{"compound": "TaNbN", "space_group": "Cm", "system": "+3% biaxial strain in the (001) plane", "method": "PET-OMAD-S (machine-learned potential)", "average volume per atom [Å3/atom]": 13.6}
{"compound": "YScTa2O8", "space_group": "P2", "system": "-1.5% uniaxial strain along [100]", "method": "LDA", "remark": "doubtful", "m_e* [m_e]": 1.42}
{"compound": "cubic ordered Al₀.₂₅Ga₀.₇₅P", "space_group": "P-43m", "system": "in the AlIn₃P₄ lattice", "method": "GGA-PBEsol", "minimum optical phonon frequency ω_min at the Γ point (imaginary modes negative) [1/cm]": 103.9}
{"compound": "rhombohedral MgSnN₂", "space_group": "R3m", "system": "biaxial ε_∥ = +3%, (11-20) plane", "lab value": "unstrained MgSnN2 (alloy, Fm-3m): band gap 2.3 eV", "method": "HSEsol", "theoretical lowest direct bandgap [eV]": 0.359}
{"compound": "rock-salt TiN", "space_group": "Fm-3m", "method": "PBEsol+SOC", "mean density of states in a window of roughly ±0.2 eV centred on E_F [states/eV per atom]": 0.420, "mean carrier speed at the Fermi energy [10⁵ m/s]": 7.095}
{"compound": "tetragonal Re₃MoO₁₂", "space_group": "P4/mmm", "method": "vdW-DF-C09", "mean density of states in a window of roughly ±0.4 eV centred on E_F [states/eV per atom]": 0.189}
{"compound": "wurtzite BN", "system": "uniaxial strain ∥ [0001]: +1%", "lab value": "unstrained BN (hexagonal, P63/mmc): highest zone-centre phonon 1370 cm⁻¹ (Lorentz oscillator parameters from literature infrared data)", "method": "PBE+D3(BJ)", "remark": "without LO-TO splitting", "highest phonon wavenumber at q = 0 (without LO–TO splitting) [1/cm]": 1114}
{"compound": "SrPbSn2O6", "space_group": "P4/mmm", "method": "GGA-PBEsol", "theoretical lowest direct bandgap [eV]": 1.828}
{"compound": "orthorhombic ordered Nb₀.₅Ta₀.₅Al₃", "space_group": "Cmmm", "method": "GGA-PBEsol", "enthalpy of formation [eV/atom]": -0.38}
{"compound": "In3AlO6", "space_group": "Cm", "method": "PBE+D3", "remark": "doubtful", "orientationally averaged effective hole mass (harmonic average) [m_e]": 1.941}
{"compound": "tetragonal ordered PbZr₀.₅Ti₀.₅O₃", "space_group": "P4/mmm", "method": "WC", "theoretical energy band gap [eV]": 1.65}
{"compound": "trigonal GaAl₂As₃", "space_group": "P3m1", "method": "PBE0@PBE", "theoretical lowest direct bandgap [eV]": 2.605}
{"compound": "Sr2ZrTiO6", "space_group": "Fm-3m", "system": "+1% biaxial strain in the (111) plane", "method": "r²SCAN", "m_e* [m_e]": 0.64}
{"compound": "La3RuAl2O9", "space_group": "P4/mmm", "method": "GGA-PBE", "enthalpy of formation [eV/atom]": -2.82}
{"compound": "rhombohedral LaGaO₃", "space_group": "R-3c", "system": "initial symmetry R3c", "method": "revPBE", "remark": "doubtful: it includes the strain energy of another functional's geometry", "enthalpy of formation [eV/atom]": -2.49}
{"compound": "Cs2RbBiH6", "space_group": "Fm-3m", "method": "r²SCAN", "calculated density [g/cm^3]": 3.903, "mean nearest-neighbour (NN) spacing [Å]": 2.496, "cell parameter a [Å]": 9.878, "mean first-shell distance ⟨R⟩ for the H site [Å]": 2.168}
{"compound": "tetragonal Mg₂Al₅", "space_group": "I4/mmm", "system": "uniaxial strain ∥ [110]: -2.4%", "method": "PET-OMAD-S (machine-learned potential)", "average volume per atom [Å3/atom]": 17.5}
{"compound": "cubic perovskite RbMnF₃", "system": "uniaxially strained by +3% along [110], zero transverse strain", "method": "r²SCAN", "largest local spin magnetic moment μ_spin [Bohr magnetons]": 4.558}
{"compound": "monoclinic NbW₃S₃Se₅", "space_group": "Cm", "system": "uniaxially strained by -1.5% along [001], zero transverse strain", "method": "PBE+D3(BJ)", "theoretical energy band gap [eV]": 0.00}
{"compound": "Na4Au2SbAs", "space_group": "Amm2", "system": "+1.5% biaxial strain in the (100) plane", "method": "HSE06@PBE", "theoretical energy band gap [eV]": 0.77}
{"compound": "monoclinic HfSiC₂", "space_group": "Cm", "method": "PET-MAD-S 1.6 (machine-learned potential)", "Hill shear modulus [GPa]": 116.2, "Young's modulus (Voigt–Reuss–Hill average) [GPa]": 290.2}
{"compound": "monoclinic ordered PtNiGa₁.₅Al₁.₅", "space_group": "Pm", "system": "biaxial ε_∥ = +1.5%, (001) plane", "method": "GGA-PBE", "cell parameter a [Å]": 5.177, "b-axis length [Å]": 4.227, "c [Å]": 7.134, "calculated density [g/cm^3]": 8.484, "mean nearest-neighbour (NN) spacing [Å]": 2.495, "minimum distance from Ni to its nearest neighbors [Å]": 2.435}
{"compound": "cubic MgO", "space_group": "Pm-3n", "system": "under biaxial strain of -3% in the (001) plane, other dimensions fixed", "lab value": "unstrained MgO (NaCl type, Fm-3m): electronic permittivity 2.95 (infrared reflectivity oscillator fit)", "method": "GGA-PBE", "minimum optical phonon frequency ω_min at the Γ point (imaginary modes negative) [1/cm]": 164.9, "average ε_∞": 2.575}
{"compound": "orthorhombic TiSi₂O₆", "space_group": "C222", "method": "PBE0", "theoretical lowest direct bandgap [eV]": 6.890}
{"compound": "rhombohedral ordered Zr₀.₈Ti₀.₂N", "space_group": "R-3m", "method": "WC", "theoretical energy band gap [eV]": 0.00}
{"compound": "Nb6SiC2N3", "space_group": "Amm2", "method": "r²SCAN", "cell parameter a [Å]": 5.980, "b-axis length [Å]": 2.984, "c [Å]": 16.29, "calculated density [g/cm^3]": 7.443, "mean nearest-neighbour (NN) spacing [Å]": 2.262, "minimum distance from C to its nearest neighbors [Å]": 2.219}
{"compound": "trigonal ordered Sn₀.₇₅Si₀.₂₅Se₂", "space_group": "P-3m1", "system": "biaxial ε_∥ = -0.75%, (0001) plane", "method": "GLLB-SC", "theoretical lowest direct bandgap [eV]": 1.286}
{"compound": "hexagonal Zr₃Si₃N₈", "space_group": "P-6", "system": "under biaxial strain of +1.6% in the (0001) plane, other dimensions fixed", "method": "GGA-PBE", "mean nearest-neighbour (NN) spacing [Å]": 1.861, "minimum distance from Zr to its nearest neighbors [Å]": 2.023, "longest Zr bond length in the first coordination shell [Å]": 2.143}
{"compound": "tetragonal AlCu", "space_group": "P4/mmm", "method": "GGA-PBE", "mean density of states in a window of roughly ±0.2 eV centred on E_F [states/eV per atom]": 0.322, "mean carrier speed at the Fermi energy [10⁵ m/s]": 9.721}
{"compound": "WC-type NbN", "space_group": "P-6m2", "lab value": "NbN (hexagonal epsilon, P63/mmc): Young's modulus 510 GPa (ceramic, 300 K, ultrasonic measurements); NbN (phase not stated): shear modulus 156 GPa (isotropic average)", "method": "PET-MAD-S 1.6 (machine-learned potential)", "Hill shear modulus [GPa]": 195.6, "Young's modulus (Voigt–Reuss–Hill average) [GPa]": 468.5, "elastic tensor component C11 [GPa]": 486.1, "elastic tensor component C12 [GPa]": 137.1, "elastic tensor component C13 [GPa]": 112.8, "elastic tensor component C33 [GPa]": 637.5}
{"compound": "Ga5PAs4", "space_group": "R3m", "system": "+1.5% biaxial strain in the (0001) plane", "method": "r²SCAN", "orientationally averaged effective hole mass (harmonic average) [m_e]": 0.137}
{"compound": "cubic CaTiO3", "space_group": "Pm-3m", "system": "at 12 GPa", "lab value": "CaTiO3 (orthorhombic perovskite, Pnma) at ambient pressure: smallest direct gap 3.5 eV (Gamma-Gamma, approximate)", "method": "GGA-PBEsol", "theoretical lowest direct bandgap [eV]": 2.354}